First-principles data

C15 ZrFe$_2$ / revTPSS / isotropic shear modulus 80.6 GPa / isotropic Young's modulus 208 GPa / isotropic Poisson's ratio 0.292 / elastic constant C11 250 GPa / elastic constant C12 126 GPa / elastic constant C13 126 GPa [lab value: shear modulus 73.9 GPa (polycrystal, sound velocities), Young's modulus 186 GPa (polycrystal, sound velocities), Poisson's ratio 0.26 (polycrystal, derived from the sound-velocity E and G of Okada et al.)]
hexagonal rhenium diboride / rev-vdW-DF2 / isotropic shear modulus 274 GPa / isotropic Young's modulus 649 GPa / isotropic Poisson's ratio 0.184 / elastic constant C11 644 GPa / elastic constant C12 160 GPa / elastic constant C13 127 GPa [lab value: shear modulus 273 GPa (hexagonal ReB2 type, 295 K, resonant ultrasound spectroscopy), Young's modulus 642 GPa (polycrystal, 300 K, resonant ultrasound spectroscopy), Poisson's ratio 0.21 (hexagonal ReB2 type, 295 K, resonant ultrasound spectroscopy), C11 674 GPa (hexagonal ReB2 type, 295 K, resonant ultrasound spectroscopy), C12 192 GPa (hexagonal ReB2 type, 295 K, resonant ultrasound spectroscopy), C13 185 GPa (295 K, resonant ultrasound spectroscopy)]
wurtzite beryllia [P6$_3$mc] / r2SCAN meta-GGA / isotropic shear modulus 165 GPa / isotropic Young's modulus 396 GPa / isotropic Poisson's ratio 0.200 / elastic constant C11 455 GPa / elastic constant C12 120 GPa / elastic constant C13 85.2 GPa [lab value: shear modulus 165 GPa (polycrystal, 293 K), Young's modulus 345 GPa, Poisson's ratio 0.26 (hexagonal, ceramic, 99.5% pure), C11 461 GPa (bromellite), C12 126.5 GPa (bromellite, single crystal), C13 88.5 GPa (hexagonal)]
gamma-CuBr [F-43m] / BEEF-vdW / isotropic shear modulus 10.2 GPa / isotropic Young's modulus 28.0 GPa / isotropic Poisson's ratio 0.369 / elastic constant C11 42.8 GPa / elastic constant C12 31.9 GPa / elastic constant C13 31.9 GPa [lab value: C11 43.5 GPa, C12 34.9 GPa]
AlB2-type hafnium diboride [P6/mmm] / vdW-DF3-opt2 / isotropic shear modulus 245 GPa / isotropic Young's modulus 559 GPa / isotropic Poisson's ratio 0.141 / elastic constant C11 605 GPa / elastic constant C12 70.9 GPa / elastic constant C13 134 GPa [lab value: shear modulus 228 GPa, Young's modulus 480 GPa (hexagonal), Poisson's ratio 0.12 (AlB2 type)]
antifluorite magnesium silicide / PBE0 / isotropic shear modulus 50.6 GPa / isotropic Young's modulus 118 GPa / isotropic Poisson's ratio 0.165 / elastic constant C11 128 GPa / elastic constant C12 24.1 GPa / elastic constant C13 24.1 GPa [lab value: shear modulus 47.6 GPa (single crystal, isotropic average of measured single-crystal elastic constants), Young's modulus 120 GPa (antifluorite), Poisson's ratio 0.18, C11 121 GPa (single crystal, 298 K, adiabatic), C12 22 GPa (300 K)]
Gd$_3$Ga$_5$O$_{12}$ (gadolinium gallium garnet) [Ia$\bar{3}$d] / DFT-LDA / isotropic shear modulus 85.5 GPa / isotropic Young's modulus 222 GPa / isotropic Poisson's ratio 0.297 / elastic constant C11 293 GPa / elastic constant C12 127 GPa / elastic constant C13 127 GPa [lab value: shear modulus 88.25 GPa (garnet, single crystal, 298 K, Hill average of single-crystal constants, adiabatic, ultrasonic pulse), Young's modulus 225 GPa (garnet, single crystal), Poisson's ratio 0.28 (garnet, single crystal, average from measured elastic constants, Brillouin scattering), C11 285.7 GPa (ultrasonic velocities), C12 114.9 GPa (garnet, single crystal, 293 K, sample labelled [100])]
buetschliite (K$_2$Ca(CO$_3$)$_2$) / HSE06+D3 / isotropic shear modulus 24.7 GPa / isotropic Young's modulus 64.6 GPa / isotropic Poisson's ratio 0.306 / elastic constant C11 135 GPa / elastic constant C12 44.2 GPa / elastic constant C13 33.1 GPa
samarium orthoaluminate perovskite / BEEF-vdW / isotropic shear modulus 111 GPa / isotropic Young's modulus 277 GPa / isotropic Poisson's ratio 0.241 / elastic constant C11 274 GPa / elastic constant C12 103 GPa / elastic constant C13 99.5 GPa [lab value: shear modulus 123 GPa (perovskite, isotropic aggregate)]
rocksalt europium(II) sulfide / AM05 / isotropic shear modulus 43.5 GPa / isotropic Young's modulus 104 GPa / isotropic Poisson's ratio 0.201 / elastic constant C11 156 GPa / elastic constant C12 9.2 GPa / elastic constant C13 9.2 GPa [lab value: C11 130 GPa (ultrasonic velocity), C12 11 GPa (cubic, 77 K)]
KCN (potassium cyanide) [Pmmn] / HSEsol / isotropic shear modulus 6.17 GPa / isotropic Young's modulus 16.5 GPa / isotropic Poisson's ratio 0.341
bertrandite Be$_4$Si$_2$O$_7$(OH)$_2$ / DFT-LDA / isotropic shear modulus 77.7 GPa / isotropic Young's modulus 171 GPa / isotropic Poisson's ratio 0.0991 / elastic constant C11 211 GPa / elastic constant C12 4.1 GPa / elastic constant C13 22.7 GPa